Computed values

When CoFeSi4 (R-3m) is calculated with optB88-vdW, the cell volume per atom is 13.0 Å3/atom.
When HgNiLaSi (Cmmm) (+2% biaxial strain in the (001) plane) is calculated with PET-OMat-S (machine-learned potential), the cell volume per atom is 21.1 Å3/atom.
We ran AM05 on TiSnCa2O6 (P4/mmm) and found that its cell volume per atom is 12.3 Å3/atom.
We ran PBEsol on L12 Pb3La (Pm-3m) (+2% biaxial strain in the (001) plane) and found that its cell volume per atom is 29.4 Å3/atom. Measurements on unstrained Pb3La (Pm-3m) find a volume of 30.16 Å³/atom (diffraction).
We ran PBEsol on AlLuSc2O6 (P-6m2) and found that its cell volume per atom is 11.9 Å3/atom.
We ran PBEsol on Ti2ZrHfO8 (Pmm2) and found that its cell volume per atom is 9.9 Å3/atom.
When thortveitite-type In2Ge2O7 (C2/m) (+2.4% biaxial strain in the (010) plane) is calculated with PET-MAD-S 1.6 (machine-learned potential), the cell volume per atom is 13.2 Å3/atom. In experiments on unstrained In2Ge2O7 (C2/m), the volume is 12.73 Å³/atom (300 K, diffraction).
When L21 AlCo2Cr (+1% biaxial strain in the (111) plane) is calculated with MACE-MPA-0 (machine-learned potential), the cell volume per atom is 11.8 Å3/atom.
We ran PET-OMat-S (machine-learned potential) on Mn4MgS6 (R-3) and found that its cell volume per atom is 17.8 Å3/atom.
When Al3CuTi2 (Cm) (+1.5% biaxial strain in the (010) plane) is calculated with EAM (force field), the cell volume per atom is 16.5 Å3/atom.
We ran PET-MAD-S 1.6 (machine-learned potential) on BaSnZr2O6 (Pmm2) (+0.5% biaxial strain in the (001) plane) and found that its cell volume per atom is 14.8 Å3/atom.
We ran PET-OMat-S (machine-learned potential) on TaOS (Pmn21) and found that its cell volume per atom is 15.8 Å3/atom.
We ran PET-OMat-S (machine-learned potential) on GaAl2In3Cu6O12 (P-31m) (-1% biaxial strain in the (0001) plane) and found that its cell volume per atom is 12.2 Å3/atom.
When Si2CGe (R3m) is calculated with PBE, the cell volume per atom is 15.5 Å3/atom.
We ran r2SCAN on Sn4Au2NiCo (P2/m) and found that its cell volume per atom is 19.4 Å3/atom.
We ran PET-OMat-S (machine-learned potential) on Cd4SrBaSb4 (P2/m) and found that its cell volume per atom is 32.6 Å3/atom.